DFT results

| Crystal | Space group | Case | Method | Remark | Volume [Å³ per atom] | experimental value |
|---|---|---|---|---|---|---|
| Sr3Ca3SnS8 | R-3m, #166 | -3% axial strain in the [11-20] direction | r2SCAN+D3(BJ)-ATM | - | 25.6 | - |
| K2NiF4-type rubidium tetrafluorozincate | I4/mmm, #139 | - | MACE-MPA-0 (machine-learned potential) | - | 17.8 | - |
| FePdPt2 | P4/mmm | +1.5% uniaxial strain along [110] | r²SCAN | - | 14.7 | - |
| HfRuIrAl | F-43m, #216 | -1% axial strain in the [111] direction | LDA | - | 14.7 | - |
| Nb2AuC | P63/mmc, #194 | - | PBEsol | - | 14.6 | - |
| CaCu2SiS4 | I-42m, #121 | - | SevenNet-0 (machine-learned potential) | - | 19.8 | - |
| Ga6NP4As | R3 | - | LDA | - | 18.4 | - |
| MgFeF6 | R-3, #148 | - | PBEsol | doubtful: two programs disagree under PBEsol | 12.7 | - |
| anatase titanium(IV) oxide | I41/amd, #141 | - | PBEsol | - | 11.3 | volume 11.37 Å³/atom (298 K, diffraction) |
| LaIn2Al2 | I4/mmm, #139 | - | r²SCAN | - | 24.3 | - |
| TiIn | P4/mmm | - | PET-OMAD-S (machine-learned potential) | - | 18.4 | - |
| CaSc2ZrO6 | R-3 | - | MS1 | - | 14.4 | - |
| CdZnAlIn3O8 | R3m, #160 | - | r²SCAN | - | 12.5 | - |
| GaAg3 | Pm-3m | - | PBEsol | - | 16.4 | - |
| calcium nickel nitride | P42/mmc, #131 | - | r²SCAN | - | 14.6 | volume 14.98 Å³/atom (diffraction) |
| Cd2SSe | I41/amd | -0.75% biaxial strain in the (001) plane | HISS | - | 21.2 | - |
| HfAlSe | P4/nmm | - | PBEsol | - | 18.8 | - |
| Mg6Cu2Pd | P-3m1, #164 | - | r2SCAN+SOC | - | 17.4 | - |
| ZrNb2Pd3Zn6 | Imm2, #44 | - | r2SCAN+rVV10 | - | 15.2 | - |
| BaSr2S3 | Immm, #71 | - | LDA | - | 27.5 | - |
| CaZrTi2O7 | C2, #5 | - | r²SCAN | - | 14.1 | - |
| Mg4STe3 | Amm2, #38 | - | MS-PBEl | - | 31.4 | - |
| Ag2HgSnS2Se2 | Fmm2, #42 | - | PET-OMat-S (machine-learned potential) | - | 27.2 | - |
| AlN | Fm-3m | -1.2% biaxial strain in the (001) plane | SCAN+rVV10 | - | 8.0 | unstrained AlN (P63mc): volume 10.43 Å³/atom (diffraction) |